CHfNTi (P4/mmm) was studied in optB88-vdW, where its mean density of states in a window of roughly ±0.2 eV centred on E$_F$ equals 0.290 states/eV per atom and its Fermi velocity averaged over the Fermi surface equals 6.698 10⁵ m/s.
trigonal Te (+1.5% uniaxial strain along [11-20]) was studied in MACE-MPA-0+D3(BJ) (machine-learned potential) (remark: doubtful: it relaxed to a cell whose proportions differ from the given one's by over 8%; without LO-TO splitting), where its maximum zone-center phonon frequency (no LO-TO splitting) equals 97 cm⁻¹. In experiments on unstrained Te (P3221), the highest zone-centre phonon is 141 cm⁻¹ (Raman at room temperature).
Within DFT (LDA), alpha-NaS (P$\bar{6}$2m) (remark: doubtful: it includes the strain energy of another functional's geometry) is found to have a heat of formation of -0.93 eV per atom. As measured, NaS (P-62m) has a formation enthalpy of -397 kJ/mol for Na2S2 (298 K).
Within PET-MAD-S 1.6 (machine-learned potential), In2BiSbTe4 (C2/m) is found to have a lowest zone-centre optic mode frequency (negative when imaginary) of 47.84 cm⁻¹.
Within DFT (PBE), FeNO$_2$Sr (P4/mmm) (-1% biaxial strain in the (001) plane) is found to have a volume per atom of 11.3 Å³/atom.
GeMg$_2$O$_6$Si (R3) was studied in DFT (PBEsol), where its crystal density equals 4.381 g/cm3, its average nearest-neighbor distance equals 1.853 angstrom, its cell parameter a equals 4.860 angstrom, its cell parameter along the c axis equals 13.64 angstrom and its average of the 3 shortest interatomic distances from the Mg site equals 2.010 angstrom.
wurtzite MgSe (P63mc) was studied in WC, where its electron effective mass m* equals 0.19 m_0.
Within DFT (PBE), NaAg4Br5 (C2/m) (+2.4% biaxial strain in the (001) plane) is found to have a longest Ag bond length in the first coordination shell of 3.019 angstrom and a relative change in the (001) interplanar spacing of -2.663 %.
Within LAK, Cd$_2$PtZn (P4/mmm) (+2% uniaxial strain along [001]) is found to have a mean density of states in a window of roughly ±0.2 eV centred on E$_F$ of 0.315 states/eV per atom and a Fermi velocity averaged over the Fermi surface of 10.55 10⁵ m/s.
Within DFT (PBEsol), AlO$_8$ScTa$_2$ (P2) (+3% uniaxial strain along [001]) is found to have a volume per atom of 11.0 Å³/atom.
Within revTPSS, Al$_2$N$_5$Sc$_2$Y (I4mm) (remark: doubtful: it includes the strain energy of another functional's geometry) is found to have a heat of formation of -1.43 eV per atom.
Within DFT (PBE), cubic BaO$_3$Ti (Pm$\bar{3}$m) (on the lattice of PbTiO3) is found to have an average nearest-neighbor distance of 2.149 angstrom and an average of the 12 shortest interatomic distances from the Ba site of 2.806 angstrom.